Fe7Ni5 [Cmmm], (010) surface by r²SCAN => surface energy per unit area 2.52 J/m²
CaHoV₂O₆ [No. 7] by r2SCAN+U => formation enthalpy -3.14 eV/atom
KNdGeS₄ [No. 4] by HSE (remark: 4f levels left out) => theoretical smallest direct gap 3.47 eV
Zr₃SiO [No. 63] by r2SCAN with the coupling to phonons => Sommerfeld coefficient γ (r2SCAN, SOC-corrected where applicable) 4.78 mJ/(mol K²)
BaBi₂O₅ [No. 63] by r²SCAN => incompressibility 99 GPa
Sr3Sn2O7 [Cmc21] by HSE => theoretical energy gap 4.16 eV
YInTe₂ [No. 166] by HSE => theoretical smallest direct gap 1.37 eV
yttrium hexaboride (YB₆) [No. 221] by r²SCAN => root-mean-square band velocity at E_F 10.57 10⁵ m/s, plasma energy along the a direction 5.90 eV, Drude plasma frequency for E ∥ b 5.90 eV, ħω_p,c 5.90 eV
rutile tin dioxide by r2SCANh => theoretical smallest direct gap 2.79 eV, theoretical band gap with SOC 2.80 eV, crystal density 6.98 g/cm^3, decomposition energy ΔE_d (compound minus competing phases) -522 meV per atom; vs measured: band gap = 3.6 eV (n-type), band gap = 3.6 eV (300 K, optical), density = 6.9 g/cm³ (tetragonal)
Ca2FeIrO6 [P21/c] by r²SCAN => shear elastic modulus 78 GPa, E 203 GPa
Tl3VSe4 [I-43m] by r2SCAN+rVV10 => net spin moment 0.00 μB/atom
Cu₂ZrTe₃ [No. 12] by GGA-PBEsol => incompressibility 48 GPa
SrCaSi [P-62m] by r²SCAN => crystal density 2.84 g/cm^3, decomposition energy ΔE_d (compound minus competing phases) 41 meV per atom, E_coh per atom 3.35 eV/atom
(110)-oriented Rb₃SbSe₄ surface [No. 62] by r2SCAN+rVV10 => surface energy per unit area 0.29 J/m²
CdAl2O4 [R-3], (11-20) surface by r²SCAN => ionisation energy 6.03 eV
Ag2BeSiS4 [I-4] by r2SCAN+rVV10 => incompressibility 78 GPa
Mg₂GeS₄ [No. 62] by HSE => theoretical smallest direct gap 3.60 eV
Lu4B3C4 [C2/m] by r²SCAN => cell volume per atom 12.5 Å3/atom
CaNb6O16 [Amm2] by r2SCANh => theoretical energy gap 3.13 eV
Ce3Os [Pnma] by r²SCAN => crystal density 8.97 g/cm^3, decomposition energy ΔE_d (compound minus competing phases) 17 meV per atom, E_coh per atom 5.15 eV/atom, electronic density of states at the Fermi level N(E_F) 1.74 per eV per atom
chalcopyrite cadmium silicon phosphide by a thermal average over PBEsol's bands (fitted to HSE06's, with spin-orbit coupling) => m*_h,cond (HSE06 bands) 0.467 m_0
MnNi₂ [No. 141] by r²SCAN => formation enthalpy -0.19 eV/atom
Ti₃In₂ [No. 166] by r²SCAN => formation enthalpy -0.20 eV/atom
ZnBe₂Se₃ [No. 9] by r2SCAN's bands fitted to HSE06's (with spin-orbit coupling) => band gap used in the calculation (HSE06 with spin-orbit coupling) 3.39 eV